crystal & symmetry & case & functional & volume [Å^3/atom] & experimental value \\
\hline
CuAu-ordered GaInSb$_{2}$ & - & - & DFT (PBE) & 33 & - \\
lonsdaleite (carbon) & - & - & non-SCC DFTB (tight binding) & 6 & volume 5.66 Å³/atom (diffraction) \\
AlGa$_{3}$In$_{2}$P$_{6}$ & Cm, no. 8 & - & PET-OMat-S (machine-learned potential) & 23 & - \\
MnP-type PtGe & Pnma & - & MACE-MPA-0 (machine-learned potential) & 17 & volume 16.14 Å³/atom (diffraction) \\
NbZrSi$_{2}$ & Pm, no. 6 & - & DFT (PBEsol) & 16 & - \\
AlInPAs & P3m1, no. 156 & - & DFT (PBE) & 25 & - \\
TiSnS$_{4}$ & P3m1, no. 156 & - & PBE+D3(BJ) & 21 & - \\
HgZnSe$_{2}$ & P-6m2, no. 187 & - & PBE+D3(BJ) & 26 & - \\
Nb$_{2}$ZrHf$_{3}$N$_{6}$ & P3m1, no. 156 & -1% (0001) biaxial strain & PET-MAD-S 1.6 (machine-learned potential) & 11 & - \\
B2NP & R3m & - & PET-MAD-S 1.6 (machine-learned potential) & 9 & - \\
GeSi$_{3}$ & P2/m, no. 10 & uniaxial strain ∥ [100]: +1% & GFN1-xTB (tight binding) & 23 & - \\
Zn$_{2}$SrSi$_{2}$ & P-3m1, no. 164 & - & PET-OMat-S (machine-learned potential) & 22 & - \\
TiSiCO$_{6}$ & P2, no. 3 & - & DFT (PBE) & 14 & - \\
hexagonal yttrium oxysulphide & - & +2% (11-20) biaxial strain & DFT (PBE) & 17 & - \\
brookite (titanium dioxide) & - & uniaxial strain ∥ [001]: -3% & GFN1-xTB (tight binding) & 9 & unstrained TiO2 (Pbca): volume 10.72 Å³/atom (diffraction) \\
zinc-blende mercury selenide & - & - & PET-OMat-S (machine-learned potential) & 31 & volume 27.98 Å³/atom (diffraction) \\